Within PBEsol, KGdS2 (R-3m) is found to have an average volume per atom of 25.6 Å³/atom. In experiments on it, the volume is 26.20 Å³/atom (303 K, diffraction).

the CoAsTe(0 0 1) surface (P2$_{1}$3) (slab thickness = 5.9 Å) was studied in r2SCAN, where its CBM depth below vacuum equals 4.58 eV.